orthorhombic CdHg2Te3 in Imm2 by r2SCAN+rVV10 -> volume 34.7 Å³/atom
orthorhombic ordered ZnTe0.8S0.2 in Imm2 by r2SCANh -> volume 26.6 Å³/atom
rhombohedral Sn15TiS32 in R-3m by r2SCANh -> volume 23.3 Å³/atom
tetragonal Pd2CaP2 in I4/mmm by r2SCAN -> volume 16.7 Å³/atom
trigonal NiCu2F9 in P321 by r2SCAN -> volume 11.5 Å³/atom
BaTeS3 in Pnma by r2SCAN -> volume 29.1 Å³/atom
BiIn7Ga24O48 in Cm by B3LYP -> volume 12.4 Å³/atom
cubic Pb2Rb2Se3 in I213 by r2SCAN+rVV10 -> volume 38.4 Å³/atom
orthorhombic CdMg2TeSe2 in Cmc21 by r2SCAN+rVV10 -> volume 28.8 Å³/atom
α-Bi2Pd in C2/m by r2SCAN+rVV10 -> volume 25.2 Å³/atom; vs measured: volume = 24.95 Å³/atom (diffraction)
La4NiSi5O18 in P1 by r2SCAN0 -> volume 14.2 Å³/atom
tetragonal ordered Mg0.25Zn0.75Te in I-42m by r2SCANh -> volume 29.8 Å³/atom
rhombohedral Ni7Ca2 in R-3m by r2SCAN -> volume 13.9 Å³/atom
WB4 in P63/mmc by r2SCAN -> volume 8.3 Å³/atom
NaPd3Si2 in Imm2 by r2SCAN -> volume 16.3 Å³/atom
tetragonal ordered Cs0.75Rb0.25O2 in I-42m by r2SCAN -> volume 24.3 Å³/atom
orthorhombic AlMg14CuO16 in Pmmm by r2SCAN -> volume 9.3 Å³/atom
trigonal Ir3Ti2Mg in P-3m1 by r2SCAN -> volume 14.8 Å³/atom
Rb2CeMnO4 in P2/m by r2SCAN+U -> volume 16.6 Å³/atom
hexagonal Zn2Ni3Ce in P6/mmm by r2SCAN -> volume 14.9 Å³/atom
orthorhombic Ga2CuLa in Cmcm by r2SCAN -> volume 20.4 Å³/atom
orthorhombic CuYPbS3 in Pnma by r2SCAN+rVV10 -> volume 21.4 Å³/atom
monoclinic ZnNa2SiO4 in Pc by r2SCAN -> volume 12.5 Å³/atom; vs measured: volume = 12.51 Å³/atom (diffraction)
hexagonal In3Rh2Dy3 in P-62m by r2SCAN -> volume 22.5 Å³/atom
tetragonal GaFeTa4 in P4/mcc by r2SCAN -> volume 16.4 Å³/atom
Bi3InSe6 in R3m by HSE06+D3 -> volume 26.4 Å³/atom
GdPt2Zn3 in P6/mmm by r2SCAN -> volume 17.2 Å³/atom
cubic AgCo3N in Pm-3m by r2SCAN -> volume 11.1 Å³/atom
Ba3SeO6 in R-3 by HSE06 -> volume 15.7 Å³/atom
monoclinic Sn2Be2As3P in C2 by r2SCAN -> volume 21.6 Å³/atom
monoclinic Li3BN2 by HSE06 -> volume 9.2 Å³/atom; vs measured: Li3BN2 (P42/mnm): volume = 9.45 Å³/atom (diffraction)
CuV5O12 in C2 by r2SCAN+U -> volume 13.2 Å³/atom